Calculated properties

As measured, CdTe (zincblende, F-43m) has an electron mass of 0.096 m_e (298 K). When wurtzite CdTe is calculated with PW91, the electron band mass is 0.05 m₀.

When PbCr3Sn4O12 (Im-3, No. 204) is calculated with PBE+U, the cell parameter a is 7.906 Å.

We ran MACE-MPA-0 (machine-learned potential) on In2GaSb3 (P3m1, No. 156) (+2% (0001) biaxial strain) and found that its volume is 35.0 Å³ per atom.

We ran PBE on V4Fe4Ga7 (I4/mmm) and found that its magnetization M is 0.43 μB per atom.

We ran rVV10 on SnGeO4 (P-3m1, No. 164) (ε_biax = +2% in the (0001) plane, all other strains zero) and found that its mean nearest-neighbor separation is 2.080 Å, its minimum first-shell coordination distance d_min of Sn is 2.115 Å and its longest Sn bond length in the first coordination shell is 2.115 Å.

In the lab, CaFCl (P4/nmm) shows a volume of 17.23 Å³/atom (diffraction). When CaFCl (P4/nmm, No. 129) is calculated with optB88-vdW, the volume is 17.3 Å³ per atom.

We ran PBEsol on CoNiB2 (Amm2, No. 38) (-3% (001) biaxial strain) (remark: doubtful) and found that its (001) out-of-plane strain is 2.742 %.

When HfGeSi2O8 (I-4, No. 82) (in the HfZrSi2O8 lattice) is calculated with PBEsol, the mean nearest-neighbor separation is 1.751 Å and the ⟨d⟩ from the Ge site to its 8 NNs is 2.152 Å.

We ran PBE+U on CoZn3Cr8O16 (C222, No. 21) and found that its magnetization M is 0.11 μB per atom.

We ran PBE+D3(BJ) on W4S5Se3 (Cm, No. 8) (Cm site ordering, fraction of unlike pairs = 40%) and found that its volume is 18.3 Å³ per atom.

When LaLuO3 (P21/m) (+1% biaxial strain in the (001) plane) is calculated with PBEsol (remark: doubtful), the hole effective mass mh* harmonically averaged over directions is 2.622 m₀.

When Hf2SnSiO8 (I-4m2, No. 119) (-3% (110) biaxial strain) is calculated with HSE06@PBE, the calculated minimum vertical band gap is 5.658 eV.